LAK gives Li4Cl3F (Pm-3m) a cell volume per atom of 15 Å³ per atom. GGA-PBE predicts that BAlN2 (R3m) has a conduction-band effective mass of 0.43 m₀. PET-OMat-S (machine-learned potential) gives TaMo2 (P-3m1) a G_Hill of 87.22 GPa, an E_VRH of 232.5 GPa, a second-order elastic constant C11 of 348.8 GPa, a second-order elastic constant C12 of 171.4 GPa, a second-order elastic constant C13 of 184.1 GPa and a second-order elastic constant C33 of 309.3 GPa. AM05 predicts that vacancy-ordered double perovskite cesium chlorostannate (-1% biaxial strain in the (001) plane) has a cell volume per atom of 33 Å³ per atom. When unstrained Cs2SnCl6 (Fm-3m) is measured, the volume is 30.78 Å³/atom (diffraction). r²SCAN predicts that bismuth oxyselenide (Bi2O2Se) (I4/mmm) (+2.25% biaxial strain in the (001) plane) has a conduction-band effective mass of 0.17 m₀. In experiments on unstrained Bi2O2Se (tetragonal anti-ThCr2Si2 type, I4/mmm), the electron mass is 0.17 m_e (single crystal, in the basal plane, Shubnikov-de Haas). rev-vdW-DF2 predicts that boron monophosphide (BP) (P-6m2) has a G_Hill of 46.32 GPa, an E_VRH of 113.8 GPa, a second-order elastic constant C11 of 402.0 GPa, a second-order elastic constant C12 of 109.1 GPa and a second-order elastic constant C13 of -1.17 GPa. Experimentally, BP (F-43m) has a shear modulus of 136 GPa and a Young's modulus of 324 GPa. GGA-PBE predicts that L10 titanium monoaluminide has a density of states N(E) averaged over approximately E_F ± 0.2 eV of 0.908 states/eV per atom, a Fermi-surface average of v_F of 3.679 10⁵ m/s, a free-carrier plasma energy averaged over all directions of 4.832 eV, a Drude plasma frequency for light polarized in the basal plane of 5.001 eV, a ħω_p,c of 4.477 eV and a direction-averaged ρλ of 8.845 10⁻¹⁶ Ω m². r²SCAN gives HfTaC2 (P4/mmm) a bulk modulus of 291 GPa. r²SCAN predicts that hcp Mg (P63/mmc) (at 4 GPa) has a resistivity ρ at 300 K of 4 micro-ohm cm. Experimentally, Mg (hcp, P63/mmc) at ambient pressure has a resistivity of 4.46 μΩ cm (293 K). LDA predicts that CdZnSSe (P3m1) has a conduction-band effective mass of 0.10 m₀. MACE-MPA-0 (machine-learned potential) gives NbCoCuAl (P4mm) a cell volume per atom of 13 Å³ per atom. GGA-PBE predicts that AlBP2 (P3m1) (-0.5% biaxial strain in the (11-20) plane) has a conduction-band effective mass of 0.29 m₀. GGA-PBEsol predicts that 2H-SiC (P63mc) (-0.8% biaxial strain in the (0001) plane) has a length of lattice vector a of 3.053 Å, a unit-cell edge length c of 5.059 Å, a crystallographic density D_x of 3.261 g/cm3, a mean nearest-neighbour (NN) spacing of 1.873 Å, a minimum first-shell distance around C of 1.873 Å and a maximum first-shell C–neighbour separation r_max of 1.895 Å. Experimentally, unstrained SiC (2H wurtzite, P63mc) has a density of 3.2 g/cm³ (single crystal, X-ray density, X-ray diffraction). Experimentally, unstrained SiC (α, wurtzite, P63mc) has a = 3.081, c = 5.039 Å. GGA-PBEsol gives rubidium hyperoxide (RbO2) (I4/mmm) a length of lattice vector a of 4.072 Å, a unit-cell edge length c of 6.800 Å, a crystallographic density D_x of 3.459 g/cm3 and a mean nearest-neighbour (NN) spacing of 1.798 Å. As measured, it has a = 4.25, c = 7.04 Å. As measured, RbO2 (tetragonal, I4/mmm) has a density of 3 g/cm³ (298 K). PET-MAD-S 1.6 (machine-learned potential) gives HfVNbN3 (I4mm) a G_Hill of 118.6 GPa, an E_VRH of 307.7 GPa, a second-order elastic constant C11 of 440.4 GPa, a second-order elastic constant C12 of 248.8 GPa, a second-order elastic constant C13 of 120.4 GPa and a second-order elastic constant C33 of 434.6 GPa. r²SCAN gives iridium (Ir) (at 2.5 GPa) a λ_ep of 0.420 and an electronic MFP λ_e (T = 300 K) of 8.796 nm. Measurements on Ir (Fm-3m) at ambient pressure find an electron–phonon coupling constant of 0.34 (by McMillan's formula, inverted McMillan formula from Tc and the Debye temperature). r²SCAN gives magnesium metasilicate (MgSiO3) (R-3c) (remark: doubtful) a m_h* (harmonic average over directions) of 2.937 m₀. GGA-PBEsol gives 4H-Ag (P63/mmc) a bulk modulus of 121 GPa. Measurements on Ag (Fm-3m) find a bulk modulus of 101.2 GPa (single crystal, from literature single-crystal elastic constants). GGA-PBEsol gives MgBe2N2 (P-3m1) (at 1.5 GPa) a ΔV/V_0 of -0.768 %. optB88-vdW predicts that Hf2ZrC3 (I4/mmm) has a ΔE_f of -1.1 eV per atom. GGA-PBEsol gives Ti2CuAl (P4/mmm) a direction-averaged ρλ of 11.81 10⁻¹⁶ Ω m², an in-plane ρλ product of 9.653 10⁻¹⁶ Ω m², a ρλ figure of merit for c-axis transport of 21.33 10⁻¹⁶ Ω m², a VRH Poisson's ratio of 0.289, a longitudinal wave speed c_L in a polycrystal of 6.420 km/s and a transverse acoustic velocity v_T in polycrystalline form of 3.498 km/s. GGA-PBE predicts that B2 CoAl (Pm-3m) has a density of states N(E) averaged over approximately E_F ± 0.2 eV of 0.430 states/eV per atom and a Fermi-surface average of v_F of 2.779 10⁵ m/s. GGA-PBEsol gives SbBN2 (P-4m2) a density of states N(E) averaged over approximately E_F ± 0.2 eV of 0.583 states/eV per atom and a Fermi-surface average of v_F of 3.916 10⁵ m/s. GGA-PBEsol predicts that wurtzite MgS (P63mc) has a cell volume per atom of 23 Å³ per atom. Experiment gives MgS (Fm-3m) a volume of 17.61 Å³/atom (diffraction).